{"formula": "Al2Ga4N5P", "sg": "R3", "case": "As_{N} defect (site 3 of 3), 1 in 10", "xc": "hybrid DFT (HSE06)", "remark": "doubtful: it includes the strain energy of another functional's geometry", "energy of substitution [eV]": 2.52}
{"formula": "In6P3AsSb2", "sg": "Pm", "case": "V_{P}^0 defect (site 3 of 3), 24-atom cell, from the pure elements", "xc": "hybrid DFT (HSE06)", "remark": "doubtful: it includes the strain energy of another functional's geometry", "E_f [eV]": 2.47}
{"formula": "Li2NiCuO4", "sg": "P2/m", "case": "neutral Li interstitial, 32-atom cell, from the pure elements", "xc": "DFT (r2SCAN)", "E_f [eV]": -1.65}
{"formula": "Pd4GaAl3", "sg": "R3", "case": "neutral Al-on-Ga antisite, 32-atom cell", "xc": "hybrid DFT (HSE06)", "density of states N(E) averaged over approximately E_F ± 0.4 eV [states/eV per atom]": 0.233}
{"formula": "VHf2C3", "sg": "I4/mmm", "xc": "HSE12s", "density of states N(E) averaged over approximately E_F ± 0.2 eV [states/eV per atom]": 0.271}
{"formula": "Zn6CdSe7", "sg": "R3m", "case": "V_{Zn}^0 defect (site 3 of 6), 42-atom cell", "xc": "DFT (r2SCAN)", "average outward breathing displacement of the defect's nearest neighbours [angstrom]": -0.109, "maximum displacement of a host atom from its unrelaxed position [angstrom]": 0.284}
{"formula": "ZrTa2C3", "sg": "C2/c", "case": "(010) surface, 14.3 Å film", "xc": "DFT-PBEsol", "density of states N(E) averaged over approximately E_F ± 0.2 eV [states/eV per atom]": 0.317}
{"formula": "Ta5Sn", "sg": "Cmmm", "case": "(010) surface, 20.5 Å film", "xc": "hybrid DFT (HSE06)", "density of states N(E) averaged over approximately E_F ± 0.2 eV [states/eV per atom]": 0.560}
{"formula": "SrY3In4", "sg": "P4/mmm", "case": "neutral Y-on-Sr antisite, 32-atom cell, from the pure elements", "xc": "optB88-vdW", "remark": "doubtful: it includes the strain energy of another functional's geometry", "E_f [eV]": -0.06}
{"formula": "CuPd2As", "sg": "Fm-3m", "case": "Li_{Cu} defect, 1 in 8", "xc": "r2SCAN+SOC", "density of states N(E) averaged over approximately E_F ± 0.4 eV [states/eV per atom]": 0.401}
{"formula": "Ag2Pt3(10-11) slab", "sg": "P-3m1", "case": "9.4 Å film", "xc": "hybrid DFT (HSE06)", "density of states N(E) averaged over approximately E_F ± 0.2 eV [states/eV per atom]": 0.544}
{"formula": "Ti3HfO8", "sg": "C222", "case": "O_{i}^0 defect, 36-atom cell, from the pure elements", "xc": "DFT (r2SCAN)", "E_f [eV]": 1.24}
{"formula": "TiSn2O4", "sg": "P42/mbc", "case": "W_{Ti} defect, 1 in 4", "xc": "DFT-PBEsol", "remark": "doubtful", "net spin magnetic moment per cell [μ_B]": 0.103, "highest spin moment of any atom [μ_B]": 0.045}
{"formula": "Pb3In4GeTe4", "sg": "Pm", "xc": "DFT (r2SCAN)", "remark": "doubtful: it includes the strain energy of another functional's geometry", "mixing enthalpy with respect to R-3m InGeTe and R-3m InPbTe [meV/atom]": -0.146}
{"formula": "BiAg2O3", "sg": "Pnn2", "case": "Br_{O} defect (site 1 of 3), 1 in 12", "experimental value": "BiAg2O3 (Pnn2): optical gap 1.25 eV (roughly, at an unstated temperature, by spectroscopic ellipsometry, on a polycrystal)", "xc": "HISS", "remark": "doubtful", "calculated maximum gap around the Fermi energy [eV]": 1.152}
{"formula": "Pt2YbB(11-20) slab", "sg": "P6222", "case": "6.2 Å film", "xc": "r2SCAN+SOC", "remark": "doubtful", "density of states N(E) averaged over approximately E_F ± 0.2 eV [states/eV per atom]": 3.888}